[GGA-PBE] ScGaAl2N4 [Cm]: transverse speed of sound in a polycrystal = 4.520 km/s, elastic Debye temperature = 658.0 K
[revPBE] VNi5Co4 [P4/mmm]: net magnetic moment = 0.8 μB/atom
[LDA] SrPbHf2O6 [P42/mcm]: formation energy = -3.4 eV/atom
[PET-MAD-S 1.6 (machine-learned potential)] TiTa2Si6 [C222], +1.6% axial strain along [100] at fixed cross-section: energy relative to the unstrained cell = 3.303 meV/atom, uniaxial stress, positive in tension = 4.693 GPa
[GGA-PBE] TiSiO4 [P2], ε_biax = +3.6% in the (001) plane: energy relative to the unstrained cell = 11.70 meV/atom, mean in-plane stress, positive in tension = 3.798 GPa
[PBE+U] KFeZrF7 [Cmcm]: formation energy = -3.5 eV/atom
[PW91] CuLi2Sn [Fm-3m]: density of states within about 0.2 eV of the Fermi level = 0.303 states/eV per atom, mean Fermi velocity = 10.24 10⁵ m/s
[MACE-MPA-0 (machine-learned potential)] FeCoB2 [Pmn2_1], sheared by +1.2% between the [001] and [100] axes: energy relative to the unstrained cell = 0.736 meV/atom, shear stress = 2.547 GPa
[LDA] NaAuCl2 [Amm2]: density of states within about 0.2 eV of the Fermi level = 0.102 states/eV per atom
[MACE-MPA-0+D3(BJ) (machine-learned potential)] Mg2Zn3S3Se2 [R3m]: formation energy = -1.0 eV/atom
[r²SCAN] R-phase BiFeO3, (0001) plane strained biaxially by +2.25%, remaining dimensions unchanged: largest spin moment on one atom = 3.970 μB, energy relative to the unstrained cell = 12.07 meV/atom, mean in-plane stress, positive in tension = 6.897 GPa; vs lab value: unstrained BiFeO3 (rhombohedrally distorted perovskite, R3c): ordered moment 4.11 μB (single crystal, for Fe)
[GGA-PBEsol] Ag3Sb [Pmm2]: volume = 19 Å³/atom; vs lab value: volume 18.69 Å³/atom (diffraction)
[PBE+D3(BJ)] InSbTe3 [C2/m] (remark: doubtful): density of states within about 0.2 eV of the Fermi level = 0.267 states/eV per atom
[GGA-PBEsol] rock-salt SnSe: density = 6.259 g/cm³, mean distance to the nearest neighbour = 2.971 Å, lattice constant a = 5.942 Å, mean distance from the Se site to its 6 nearest neighbours = 2.971 Å; vs lab value: a = 6.02 Å (cF8); SnSe (Pnma): density 6.18 g/cm³ (theoretical (fully dense) density)
[PET-OMAD-S (machine-learned potential)] layered perovskite Li2La2Ti3O10: volume = 11 Å³/atom
[r²SCAN] Mn2NiCu [R3m], sheared by +2.4% between the [0001] and [11-20] axes: mean distance to the nearest neighbour = 2.404 Å, shortest distance from Ni to its first shell of neighbours = 2.459 Å, longest distance from Ni to its first shell of neighbours = 2.543 Å
[r²SCAN] RuAl3 [R-3m]: density of states within about 0.2 eV of the Fermi level = 0.410 states/eV per atom, mean Fermi velocity = 8.272 10⁵ m/s
[Stillinger-Weber (force field)] HgZnSe2 [P3m1], at 1 GPa (remark: without LO-TO splitting): highest zone-center phonon frequency = 322 cm-1
[PBE+D4] AgI [F-43m], (001) plane strained biaxially by +3%, remaining dimensions unchanged: calculated smallest direct gap = 1.324 eV; vs lab value: unstrained AgI (zincblende, F-43m): band gap 2.8 eV
[GGA-PBEsol] RuCu2Al6 [Cmmm]: density = 4.472 g/cm³, mean distance to the nearest neighbour = 2.496 Å, lattice constant a = 5.744 Å, lattice constant b = 17.43 Å, lattice constant c = 5.787 Å
[SevenNet-0 (machine-learned potential)] RuPdPt2Ge4 [Pm]: shear modulus (Hill average) = 26.12 GPa, Young's modulus (Hill average) = 73.22 GPa, Poisson's ratio (Hill average) = 0.401, longitudinal speed of sound in a polycrystal = 3.772 km/s, transverse speed of sound in a polycrystal = 1.531 km/s, elastic Debye temperature = 202.5 K
[PBE+D3(BJ)] TaPt3S2Se6 [Pm], -2% biaxial strain in the (010) plane: lattice constant a = 8.064 Å, lattice constant b = 3.648 Å, lattice constant c = 8.095 Å, density = 9.179 g/cm³, mean distance to the nearest neighbour = 2.455 Å, shortest distance from Se to its first shell of neighbours = 2.473 Å
[vdW-DF2] Ca6Sb3Br2Cl [P31m]: volume = 37 Å³/atom
[GGA-PBEsol] MgZn4S4Se [R3m], -0.75% uniaxial deformation along [1-100]: hole mass (harmonic mean over directions) = 0.419 m_e, energy relative to the unstrained cell = 0.315 meV/atom, uniaxial stress, positive in tension = -0.584 GPa